Simulation summary

r²SCAN gives Cu3AuSb8 (C2/m, No. 12) a mean atomic volume of 23.9 A^3/atom.
r²SCAN predicts that WCoPt (Imm2, No. 44) (uniaxial strain ε = -2% along [010]) has a mean atomic volume of 13.6 A^3/atom.
rev-vdW-DF2 predicts that dibarium germanate (Ba2GeO4) (I4/mmm, No. 139) has a mean atomic volume of 15.2 A^3/atom.
In experiments on Zr3N4 (I-43d), the volume is 10.94 Å³/atom (diffraction). MACE-MPA-0 (machine-learned potential) predicts that trizirconium tetranitride (Zr3N4) (C2/m, No. 12) has a mean atomic volume of 13.7 A^3/atom.
GFN1-xTB (tight binding) gives Si2CGe (P-4m2) (-1.5% uniaxial strain along [100]) a mean atomic volume of 16.1 A^3/atom.
HSE06 gives FeCoSn2Si2 (C2, No. 5) a mean atomic volume of 14.8 A^3/atom.
GGA-PBEsol predicts that BeCdGe2Bi4 (I-4, No. 82) has a mean atomic volume of 30.8 A^3/atom.
r2SCAN+SOC predicts that VGa (Cmcm) (-1.5% biaxial strain in the (001) plane) has a mean atomic volume of 13.7 A^3/atom.